Computed values

| Formula | Symmetry | System | Method | Remark | Atomic volume [Å^3/atom] | expt. |
|---|---|---|---|---|---|---|
| In2Si2O7 | P21/m | -0.75% uniaxial strain along [100] | r2SCAN | - | 11.8 | unstrained In2Si2O7 (C2/m): volume = 11.89 Å³/atom (300 K, diffraction) |
| PtCoNi2Si8 | R-3m | at 6 GPa | SevenNet-l3i5 (machine-learned potential) | - | 13.3 | - |
| ordered Cs$_{0.5}$Rb$_{0.5}$BaP | P$\bar{4}$m2 | - | MS-B86bl | - | 41.8 | - |
| Co$_{2}$PtAl$_{4}$ intermetallic | C2/m | R$\bar{3}$m atomic arrangement with 100% mixed pairs | PBEsol | - | 13.4 | - |
| Mg$_{4}$CdSnS$_{6}$ (magnesium cadmium tin sulfide) | P2/m | - | MACE-MPA-0 (machine-learned potential) | - | 19.6 | - |
| Mo$_{4}$Ru$_{2}$NiAl$_{9}$ intermetallic | P4mm | - | PBEsol | - | 14.4 | - |
| wurtzite zinc monoxide | P6$_{3}$mc | - | PET-OMat-S+D3(BJ) (machine-learned potential) | - | 12.1 | volume = 11.90 Å³/atom (293 K, diffraction) |
| Au$_{12}$Sn$_{3}$Sb (gold tin antimonide) | Fmm2 | - | PBEsol | doubtful: it relaxed to a cell whose proportions differ from the given one's by over 8% | 18.5 | - |